With PET-OMAD-S (machine-learned potential), we obtain for A15 Cr₃Ge (biaxially strained by +1% in the (001) plane) a mean atomic volume of 11.8 Å^3/atom. Calculations on orthorhombic InAlN₂ [Pmn2₁] (biaxially strained by +1.5% in the (001) plane) with DFT (r2SCAN) yield a calculated smallest valence-to-conduction band gap at the same k-point of 1.351 eV. Experimentally, Al0.5In0.5N (alloy, wurtzite, P63mc) has an optical gap of 2.56 eV (film, sputtered on sapphire, degenerate n-type 10^20-10^21 cm-3, Burstein-Moss shifted). With WC, we obtain for tetragonal Ti₇C₃N₄ [I4mm] (remark: doubtful: it includes the strain energy of another functional's geometry) an E_form of -1.68 eV atom⁻¹. With DFT (PBEsol), we obtain for β-Co a c12 of 202.5 GPa, a c44 of 171.3 GPa, a largest on-site spin moment of 1.690 μB, a Hill-averaged Poisson ratio of 0.292, a longitudinal sound velocity v_l (polycrystalline) of 6.598 km/s and an aggregate shear-wave velocity V_S of 3.574 km/s. As measured, it has a C12 of 160 GPa (298 K), a C44 of 92 GPa (298 K) and a Poisson's ratio of 0.337 (β (fcc), 298 K). As measured, Co (P63/mmc) has a longitudinal speed of sound of 5.732 km/s and a transverse speed of sound of 3.1 km/s (293 K). As measured, Co (cubic close-packed (fcc), nanocrystalline, Fm-3m) has an ordered moment of 1.8 μB (film, 21.6 nm, for Co, 300 K, SQUID magnetometry).